C2H5SbO2 (space group P1, triclinic) (under 4 GPa pressure) was studied in LDA, where its calculated direct gap E_g,dir equals 3.047 eV. In3Al2As4Sb (space group R3m, rhombohedral) (same cell size and shape as In3Al2P4Sb) was studied in r2SCAN, where its calculated direct gap E_g,dir equals 0.904 eV. C2N2Te (space group Cmce, orthorhombic) (under 1.5 GPa pressure) was studied in HSE06+D3, where its calculated direct gap E_g,dir equals 4.087 eV and its direction-averaged hole mass m_h (harmonic mean) equals 1.052 mₑ. Within r2SCAN0, C2H3AuClN (space group P21/m, monoclinic) (under 0.5 GPa pressure) is found to have a calculated direct gap E_g,dir of 5.527 eV. Rb2LaReN4 (space group I-4, tetragonal) (same cell size and shape as K2LaReN4) was studied in HSEsol, where its calculated direct gap E_g,dir equals 2.903 eV. ZrPtSSe3 (space group Pm, monoclinic) was studied in QSGW, where its calculated direct gap E_g,dir equals 1.371 eV. Within mBEEF, carbon disulphide (CS2) (space group Cmce, orthorhombic) (under 3 GPa pressure) is found to have a calculated direct gap E_g,dir of 2.795 eV. Ag3TlZrS4 (space group P-43m, cubic) (biaxially strained by +0.5% in the (001) plane) was studied in optB88-vdW, where its calculated direct gap E_g,dir equals 2.475 eV. Within evGW@r2SCAN, CsAlAsH (space group P3m1, trigonal) is found to have a calculated direct gap E_g,dir of 3.517 eV. In2Ga2B4AsP7 (space group P1) (P1 order with 32% unlike pairs) was studied in PBEsol0 (remark: doubtful: a label or description may not fit the structure that was computed), where its calculated direct gap E_g,dir equals 1.666 eV. Within HSE06, Pb4SSe2Te (space group C2/m, monoclinic) (biaxially strained by +0.75% in the (001) plane) is found to have a calculated direct gap E_g,dir of 0.838 eV. calcium pyroniobate (Ca2Nb2O7) (space group C2/m, monoclinic) (biaxially strained by -1% in the (001) plane) was studied in HSE06, where its calculated direct gap E_g,dir equals 5.786 eV. Mg2AgGaSeO3 (space group Cm, monoclinic) was studied in MN12-SX, where its calculated direct gap E_g,dir equals 2.498 eV. Within HSE06, Al4NP2As (space group P3m1, trigonal) (under 7.5 GPa pressure) is found to have a calculated direct gap E_g,dir of 0.822 eV. Within HSE06, Y3Ta2N5O2 (space group I4/mmm) (at 10 GPa) is found to have a calculated direct gap E_g,dir of 1.339 eV. Within HSE06, BeCu2GeS4 (space group I-4, tetragonal) is found to have a calculated direct gap E_g,dir of 2.524 eV. Within r2SCAN+D3(BJ), SrSb4O6Br2 (space group I4/mmm) (+1.5% biaxial strain in the (001) plane) is found to have a calculated direct gap E_g,dir of 0.830 eV. Pb2AlNbO6 (space group Fm-3m) was studied in optB88-vdW, where its calculated direct gap E_g,dir equals 2.777 eV. Within r2SCAN+rVV10, CaPdO3 (space group P63mc, hexagonal) (same cell size and shape as CaNiO3) is found to have a calculated direct gap E_g,dir of 1.593 eV. Mg4SSe3 (space group Pmm2) was studied in HSE06, where its calculated direct gap E_g,dir equals 3.659 eV. Within HSE06@PBE, Al5P3As2 (space group C2, monoclinic) (same cell size and shape as Ga5P3As2) is found to have a calculated direct gap E_g,dir of 2.577 eV. Within HSE06+D3, krypton (Kr) (space group R-3m, rhombohedral) (under 8 GPa pressure) is found to have a calculated direct gap E_g,dir of 9.308 eV and a H − H_fcc of -0.11 meV atom⁻¹. As measured, Kr (Fm-3m) at ambient pressure has a band gap of 11.59 eV. PbGe2Cl6 (space group C2/m, monoclinic) (-1% [100] uniaxial strain) was studied in HSE06, where its calculated direct gap E_g,dir equals 3.676 eV and its direction-averaged hole mass m_h (harmonic mean) equals 2.456 mₑ. Y2SeO5 (space group Aem2, orthorhombic) was studied in HSE06+D3(BJ), where its calculated direct gap E_g,dir equals 4.633 eV.